Task: estimate the MACE-MPA-0 (machine-learned potential) result for rhombohedral PtPdNi2 (#160).
Answer: lowest optical phonon at the zone centre (negative if imaginary) 63.51 cm⁻¹

Task: estimate the PBEsol result for Ni6MnS8 (Fm-3m).
Answer: density of states within about 0.4 eV of the Fermi level 0.720 states/eV per atom, spin polarisation near the Fermi level -4.80 % and largest spin moment on one atom 2.786 μB

Q: What does MACE-MPA-0 (machine-learned potential) give for orthorhombic ordered Ga0.2Al0.8P (#44)?
A: The volume is 20.7 Å³/atom.

Q: What does HSE06@PBE give for monoclinic MgSbF5 (#14) (biaxially strained by -0.8% in the (010) plane)?
A: The computed smallest direct gap is 5.500 eV.

Experimentally, unstrained NiAs (nickeline, P63/mmc) has a = 3.602, c = 5.009 Å and a density of 7.78 g/cm³ (specific gravity).
Task: estimate the PBEsol result for nickeline (NiAs) (P63/mmc) (-2% biaxial strain in the (0001) plane).
Answer: lattice constant a 3.529 Å, lattice constant c 5.053 Å, density 8.145 g/cm³, mean distance to the nearest neighbour 2.397 Å, shortest distance from As to its first shell of neighbours 2.397 Å and longest distance from As to its first shell of neighbours 2.397 Å

In the lab, unstrained CrF2 (P21/c) shows a volume of 12.96 Å³/atom (diffraction).
Q: What does CHGNet 0.3.0+D3(BJ) (machine-learned potential) give for monoclinic CrF2 (#14) (biaxially strained by -1.2% in the (100) plane)?
A: The volume is 12.9 Å³/atom.

Q: What does PBE give for tetragonal Sr3CuFe2O6 (#123) (+1.5% uniaxial deformation along [100])?
A: The computed band gap is 0.00 eV.

When CoAl2O4 (Fd-3m) is measured, the ordered moment is 1.9 μB (spinel, for Co, 3 K, neutron powder diffraction).
Q: What does r2SCAN give for cubic CoAl2O4 (#227) (remark: not the ground state)?
A: The largest spin moment on one atom is 2.647 μB.